First-principles data

At the rSCAN level, lead metavanadate [P3̄1m, no. 162] shows an orientationally averaged effective hole mass (harmonic average) of 0.615 m_e. According to MACE-MPA-0 (machine-learned potential), Zr2CrIr2CuGa2 [P-4m2] has a K_0 of 173 GPa. At the DFT-PBEsol level, Ag₃CrF₇ [Cm, no. 8] (on the lattice of Ag3TiF7) shows an electronic density of states near the Fermi level (within about 0.4 eV) of 0.430 states/eV per atom, a spin polarization P close to the Fermi level of 80.43 % and a maximum atom-resolved spin moment of 1.848 μB. At the PET-OMat-S (machine-learned potential) level, YZn4In [Cmmm] shows a softest optical mode frequency at q = 0 (negative if unstable) of -28.06 cm^-1. Experimentally, YTaN2O (alloy, Pnma) at ambient pressure has a band gap of 2.1 eV (diffuse reflectance). According to TPSSh, YTaN₂O [P4mm, no. 99] (at 2.5 GPa) has a calculated lowest direct bandgap of 1.951 eV. At the PET-OMat-S (machine-learned potential) level, V₂Ta₄C₃N₃ [P3m1, no. 156] (on the lattice of V2W4C3N3) shows an elastic modulus C44 of 174.2 GPa, a ν_H of 0.270, a polycrystalline longitudinal elastic wave velocity v_l of 7.239 km/s, a speed of sound (shear waves, polycrystal) of 4.066 km/s and a Debye temperature from elastic constants of 624.7 K. At the DFT-PBEsol level, Ce₄Pt₃Au [Pmm2, no. 25] shows a volume of 23.0 Å^3/atom. At the PET-OMat-S (machine-learned potential) level, Mn₂Fe₃Ni₃ [R3̄m, no. 166] (remark: without LO-TO splitting) shows a highest optical phonon frequency at Γ of 303 cm^-1.